Computed values

Co$_3$RuNi$_4$Si$_4$ [Pm] by PBEsol+DMFT → maximum PM-phase persistent d-shell moment 0.405 μ_B, largest instantaneous d-shell moment m$_{inst}$ 1.433 μ_B, quasiparticle mass renormalization 1.514
La$_6$YSe$_8$ [Fm$\bar{3}$m] by HSE06 → V/N 29.5 A^3/atom
Ag2CdSnTe4 [I-42m], +1% uniaxial strain along [001] by r²SCAN → absorption edge at α = 10 μm⁻¹ 1.148 eV, R(589 nm) 25.97 %, 589 nm refractive index 2.875, k at 589 nm 0.720, 193 nm refractive index 1.524, k at 193 nm 2.090
SrCuAs [P4/nmm] by SevenNet-0 (machine-learned potential) → bulk modulus K 49 GPa
Mn$_2$Co$_2$Al$_7$ [C2/m], under biaxial strain of +1% in the (001) plane by r²SCAN → electronic density of states near the Fermi level (within about 0.4 eV) 0.383 states/eV per atom, DOS spin polarization near E$_F$ -24.12 %, maximum site-projected spin moment 2.685 μ_B, E$_{strain}$ 2.225 meV atom⁻¹, average in-plane stress (tensile positive) 2.636 GPa
ScHfPt$_4$Si$_2$ [Amm2] by r²SCAN → electronic density of states near the Fermi level (within about 0.2 eV) 0.293 states/eV per atom, polycrystalline shear modulus in the Voigt-Reuss-Hill approximation 87.01 GPa, Hill-averaged Young's modulus 228.8 GPa, Poisson's ratio ν$_H$ in the Hill approximation 0.315, polycrystalline longitudinal elastic wave velocity v$_l$ 4.819 km/s, aggregate shear-wave velocity V$_S$ 2.506 km/s
MnCo2Sn [Fm-3m], +3% uniaxial strain along [110] by r²SCAN → V/N 13.4 A^3/atom [measured: unstrained MnCo2Sn (Fm-3m): volume = 13.57 Å³/atom (diffraction)]
Mn$_4$Rh$_4$Ir$_3$RuSi$_4$ [P$\bar{4}$3m] by PBEsol → V/N 13.0 A^3/atom